compound	space group	case	method	remark	result	experiment
BiCo6InN2	P4/mmm	-	RPBE	doubtful: it includes the strain energy of another functional's geometry	formation energy per atom 0.26 eV per atom	-
Ni3Ag2Cu	#156	-	PET-OMat-S (machine-learned potential)	-	lowest zone-centre optic mode frequency (negative when imaginary) 24.12 cm⁻¹	-
TiMoC	#156	-	SevenNet-l3i5 (machine-learned potential)	-	lowest zone-centre optic mode frequency (negative when imaginary) 215.1 cm⁻¹	-
SnSSe	#160	-	r2SCAN+rVV10	doubtful: it includes the strain energy of another functional's geometry	formation energy per atom -0.20 eV per atom	-
Ga2Se3	#178	at 6 GPa	PET-OMat-S (machine-learned potential)	-	volume per atom 22.7 Å³ per atom	Ga2Se3 (Cc) at ambient pressure: volume = 24.56 Å³/atom (diffraction)
Sr2HfSnO6	#123	-	GGA-PBE	-	a-axis length 4.135 angstrom; unit cell dimension c 8.211 angstrom; crystal density 6.725 g/cm^3; mean nearest-neighbor separation 2.226 angstrom; minimum first-shell distance around Hf 2.060 angstrom; maximum first-shell bond length around hafnium 2.067 angstrom	-
Hf2GeSiO8	#82	-	GGA-PBEsol	-	calculated bandgap 4.51 eV	-
ordered Ge0.5Si2.5N4	#6	-0.5% biaxial strain in the (010) plane	GFN1-xTB (tight binding)	-	volume per atom 11.5 Å³ per atom	-